Calculated properties

1. Li₂HfTiIr₂Ge₂ in P4̄m2: r²SCAN mean electron effective mass 0.88 electron masses
2. YIrB4 in I4/mmm: r²SCAN interband ε2 (0.5 eV) 18, interband ε2 (0.75 eV) 21, interband ε2 (1 eV) 14, interband ε2 (1.25 eV) 14, interband ε2 (1.5 eV) 12, interband ε2 (2 eV) 14
3. Ca₃Ag₂Sn in P3̄m1: r²SCAN formation energy -0.48 eV per atom
4. Nb₃Te₅ in P1: r²SCAN+rVV10 volume 25.7 Å³ per atom
5. Na₃Fe(NH₃)(CN)₅·7H₂O in P1̄: r²SCAN+rVV10 nearest neighbours (O–H) 0.97 Å, nearest neighbours (N–H) 1.01 Å, nearest neighbours (C–N) 1.17 Å, nearest neighbours (Fe–C) 1.81 Å, nearest neighbours (Na–O) 2.25 Å
6. BaLuCuS₃ in Cmcm: r²SCAN electron mass (along a) 0.34 m_e, electron mass (along b) 0.81 m_e, electron mass (along c) 0.92 m_e
7. BaYAu in P4/nmm: r²SCAN formation energy -0.58 eV per atom
8. Ca₂Mg₃Ir₂ in C2/m, 193Ir nuclear gamma resonance (NGR) spectrum: r²SCAN isomer shift against Ir metal (Ir) 1.30 mm/s
9. rhombohedral barium titanate: r²SCAN bulk modulus 115 GPa [measured: bulk modulus 124 GPa (rhombohedral perovskite, 175 K, high-pressure neutron powder diffraction)]
10. CaNiZn in Imma: r²SCAN mean Bader basin volume (Ca) 13.5 Å³, mean Bader basin volume (Ni) 19.1 Å³, mean Bader basin volume (Zn) 18.8 Å³
11. Ba₂FeN₂ in C2/m: r²SCAN volume 21.1 Å³ per atom
12. Cs₂U₃(HPO₃)₄(PO₄)₂ in C2/m: r²SCAN+U elastic constant (C11) 74.9 GPa, elastic constant (C12) 31.8 GPa, elastic constant (C13) 29.6 GPa, elastic constant (C22) 82.3 GPa, elastic constant (C23) 20.2 GPa, elastic constant (C33) 29.2 GPa
13. MgZnSeS in P3m1: r²SCAN bulk modulus 60 GPa
14. TlCrMo2O8 in P-3m1: r²SCAN+U energy above hull 6 meV/atom, density 4.69 g/cm³, formation energy with spin-orbit coupling -1.923 eV/atom
15. NbMnAs₂ in Pnma: r²SCAN nearest neighbours (Mn–As) 2.48 Å, nearest neighbours (Nb–As) 2.64 Å
16. Li3MnRhO6 in C2: r²SCAN+U magnetisation 0.11 T